1. trigonal Hf3S3SeTe2 (P31m), strained +2.25% in shear between [11-20] and [0001]: rVV10 calculated minimum vertical band gap 0.936 eV
2. monoclinic ScNbS4 (P2/c): DFT (r2SCAN) (remark: without LO-TO splitting) maximum zone-center phonon frequency (no LO-TO splitting) 421 1/cm
3. 2H-barium nickel trioxide (P63/mmc), (10-10) in-plane biaxial strain of -1.5%: DFT (r2SCAN) ε_s 23
4. tetragonal Lu4CNO2 (I4/mmm): hybrid DFT (HSE06) (remark: doubtful: it includes the strain energy of another functional's geometry) formation energy -2.1 eV per atom
5. monoclinic SrAg2SiSTe3 (Cm): r2SCAN+rVV10 (remark: doubtful: it relaxed to a cell whose proportions differ from the given one's by over 8%) average volume per atom 29 A^3/atom
6. Hf2Zr2CN3 (P-3m1): DFT (r2SCAN) basal-plane ρ_e-ph at room temperature 36.20 uOhm cm, c-axis electron-phonon resistivity at room temperature 15.02 uOhm cm, λ 0.482, electronic MFP λ_e (T = 300 K) 6.574 nm
7. CrVO4-type gallium(III) phosphate (Cmcm): rMGGAC calculated band gap 4.7 eV [observed: GaPO4 (P3121): band gap 7.1 eV]
8. RbInS2 (I4/mcm): CAM-B3LYP calculated minimum vertical band gap 5.965 eV